DFT results

PET-MAD-S 1.6 (machine-learned potential) run on orthorhombic AuAgPt₂W₂ (Imma) finished: volume = 16.2 Å³/atom
MACE-MPA-0 (machine-learned potential) run on rhombohedral AlCo₂Fe₂ (R-3m) finished: volume = 11.7 Å³/atom
MACE-MPA-0 (machine-learned potential) run on Ag5Cu4 (I4/mmm) finished: volume = 15.4 Å³/atom
optB88-vdW run on GeBi2S2Te2 (R3m) finished: volume = 29.6 Å³/atom
r2SCAN run on AgH3NBr (P21/m) finished: volume = 14.1 Å³/atom [measured: volume = 13.75 Å³/atom (100 K, diffraction)]
PBEsol run on Cu2ZnSiSe4 (Fmm2) finished: volume = 20.8 Å³/atom
r2SCAN run on orthorhombic AuCa₂Sr (Pnma) finished: volume = 35.7 Å³/atom
PBEsol run on monoclinic GaSr₂SiN (P2₁/m) finished: volume = 22.5 Å³/atom
rVV10 run on orthorhombic SiTe (silicon monotelluride) (Cmc2₁) finished: volume = 29.2 Å³/atom
PBEsol run on tetragonal NiRhLaSi₂ (I-4m2) finished: volume = 16.6 Å³/atom
PBEsol run on orthorhombic ordered Ba₀.₇₅Sr₀.₂₅MgAg (Amm2) finished: volume = 29.5 Å³/atom
r2SCAN+rVV10 run on SnTiO3 (P21/m) finished: volume = 14.0 Å³/atom
PBEsol run on tetragonal Ni₂PtRu (P4/mmm) finished: volume = 12.3 Å³/atom
PBEsol run on monoclinic ordered AlAs₀.₃P₀.₅Sb₀.₂ (Pm) finished: volume = 18.0 Å³/atom
PET-MAD-S 1.6 (machine-learned potential) run on orthorhombic ZnBeTe₂ (Pmn2₁) finished: volume = 25.5 Å³/atom
PBEsol+D3(BJ) run on triclinic AlGaMgS₃Te (P1) finished: volume = 23.3 Å³/atom
r2SCAN run on orthorhombic CoAl₂Nb (Fmmm) finished: volume = 15.1 Å³/atom
r2SCAN+D3(BJ)+SOC run on trigonal MgI₂ (magnesium iodide) (P3m1) finished: volume = 34.5 Å³/atom [measured: MgI2 (P-3m1): volume = 34.18 Å³/atom (150 K, diffraction)]
PET-OMAD-S (machine-learned potential) run on tetragonal CuSiP₂ (I-42d) finished: volume = 17.5 Å³/atom
r2SCAN+rVV10 run on NiHfAs2 (Pnma) finished: volume = 16.4 Å³/atom
r2SCAN run on orthorhombic Ni₂Cu₂PdSc (Imm2) finished: volume = 13.0 Å³/atom
SevenNet-l3i5 (machine-learned potential) run on Ba2Sr2P2O (I4/mmm) finished: volume = 28.8 Å³/atom
rVV10 run on monoclinic Sb₆S₄Te₅ (C2/m) finished: volume = 30.2 Å³/atom
r2SCAN+D3(BJ) run on W2S3Te (P2/m) finished: volume = 19.8 Å³/atom